First-principles data

Q: What does RPA@r2SCAN give for cubic CaZrF6?
A: The formation energy is -4.0 eV per atom.

Q: What does DFT-r2SCAN give for Sc3Si2 (P4/mbm)?
A: The formation energy is -0.8 eV per atom.

Q: What does DFT-r2SCAN give for Sc3InN4 (Cmmm)?
A: The average volume per atom is 12 Å³ per atom.

Task: estimate the HISS result for Co2HfSi2 (I4/mmm) (+3.6% shear strain between [100] and [001]).
Answer: lowest q = 0 optical phonon frequency ν_opt (minus sign if imaginary) 135.4 1/cm

Q: What does DFT-r2SCAN give for BaNiSnSb (Cmcm)?
A: The crystallographic density Dx is 6.877 g/cm3, the average nearest-neighbor distance ⟨dNN⟩ is 2.780 angstrom, the lattice parameter a is 4.820 angstrom, the b lattice parameter is 18.53 angstrom, the unit-cell parameter c is 4.720 angstrom and the ⟨dNN⟩ (Ni site, 5-fold coordination) is 2.614 angstrom.

Q: What does DFT-PBEsol give for ScCo2Pb (Fm-3m)?
A: The elastic-constant Debye temperature TD is 348.5 K.

Task: estimate the vdW-DF-cx result for CsAuZnTe2 (Cmme).
Answer: harmonic average of the effective mass of holes over crystal directions 0.507 m₀

Q: What does DFT-r2SCAN give for TiNb (Cmmm)?
A: The formation energy is 0.1 eV per atom.

Q: What does DFT-PBEsol give for K2CaHfS4 (P2/m) (remark: doubtful)?
A: The mean electronic dielectric constant ε∞ is 5.361 and the isotropically averaged refractive index n(λ → ∞) is 2.315.

Q: What does MACE-MPA-0 (machine-learned potential) give for PtPdNi4 (F-43m)?
A: The Hill shear modulus is 69.02 GPa, the Hill Young's modulus EH is 185.8 GPa, the elastic constant C11 is 271.7 GPa, the elastic constant C12 is 165.5 GPa, the elastic constant C44 is 82.26 GPa and the Hill-averaged Poisson ratio is 0.346.

Q: What does DFT-PBEsol give for PdCu4As (F-43m) (remark: without LO-TO splitting)?
A: The highest optical phonon frequency at Γ is 364 1/cm.

Task: estimate the DFT-PBEsol result for AlNi2In (P63/mmc).
Answer: formation energy -0.4 eV per atom

Task: estimate the PET-OMAD-S (machine-learned potential) result for hexagonal HfB2 (-1.5% uniaxial strain along [11-20]).
Answer: strain energy Es 3.221 meV/atom and uniaxial tensile stress (negative in compression) -7.192 GPa

Task: estimate the DFT (LDA) result for Te2Se (R3m) (-1.2% biaxial strain in the (0001) plane).
Answer: computed E_gap 0.4 eV

Q: What does DFT-PBEsol give for RuWO4 (I4_1md)?
A: The average volume per atom is 11 Å³ per atom.

Q: What does PET-OMat-S (machine-learned potential) give for VNi6Cd (P4/mmm)?
A: The average volume per atom is 12 Å³ per atom.

Task: estimate the SevenNet-l3i5 (machine-learned potential) result for NaCuF2 (R-3m).
Answer: average volume per atom 14 Å³ per atom

Q: What does HSE06+D3 give for NbSe2Cl2 (C2/m)?
A: The lowest q = 0 optical phonon frequency ν_opt (minus sign if imaginary) is 70.20 1/cm.

Task: estimate the DFT-PBEsol result for Mg3BeS4 (R-3m).
Answer: conduction-band effective mass 0.38 m₀

Measurements on Lu2Si2O7 (C2/m) find an optical gap of 7.15 eV (10 K, exciton peak in synchrotron VUV luminescence excitation).
Q: What does DFT (LDA) give for thortveitite-type Lu2Si2O7?
A: The computed E_gap is 4.5 eV.

Q: What does optB88-vdW give for La2Fe2Al2C (C2/m) (remark: doubtful: it includes the strain energy of another functional's geometry)?
A: The formation energy is -0.4 eV per atom.

Q: What does DFT-r2SCAN give for Ti4ZnInP2 (P-6m2)?
A: The average DOS within approximately ±0.2 eV of the Fermi level is 0.642 states/eV per atom.

Q: What does DFT-HSE06 give for PbGe5 (P3m1) (remark: doubtful: it includes the strain energy of another functional's geometry)?
A: The formation energy is 0.2 eV per atom.

Task: estimate the PET-MAD-S 1.6 (machine-learned potential) result for CaHAs (Pnma).
Answer: Hill shear modulus 27.79 GPa, Hill Young's modulus EH 69.06 GPa, Hill-averaged Poisson ratio 0.242, aggregate compressional wave velocity VP 4.917 km/s, S-wave velocity of the polycrystalline material 2.867 km/s and elastic-constant Debye temperature TD 354.9 K

Experimentally, unstrained GaN (P63mc) has a volume of 11.52 Å³/atom (diffraction).
Q: What does rSCAN give for rock-salt GaN (-2% uniaxial strain along [001])?
A: The average volume per atom is 9 Å³ per atom.

Q: What does PBEsol+D3(BJ) give for AuF3 (P6_322)?
A: The average volume per atom is 14 Å³ per atom.

Task: estimate the DFT-r2SCAN result for NbTaV (Imma).
Answer: mean interatomic distance between tantalum and its 6 nearest neighbouring atoms 2.647 angstrom

Task: estimate the PET-MAD-S 1.6 (machine-learned potential) result for SrMgZn2Ge2 (P-3m1).
Answer: average volume per atom 21 Å³ per atom

Q: What does DFT-r2SCAN give for LaTi2Ir2 (Fmmm)?
A: The average volume per atom is 20 Å³ per atom.

Task: estimate the GAM result for Zn4SSe2Te (P-4m2).
Answer: bulk elastic modulus 46 GPa

Q: What does DFT-PBEsol give for CdHg5S2Se4 (P1) (-1% biaxial strain in the (001) plane)?
A: The lowest q = 0 optical phonon frequency ν_opt (minus sign if imaginary) is 20.61 1/cm.

Task: estimate the DFT-PBEsol result for monoclinic Ba2BiTaO6 (+2% biaxial strain in the (100) plane).
Answer: strain energy Es 10.43 meV/atom and direction-averaged in-plane stress σip (positive for tension) 5.201 GPa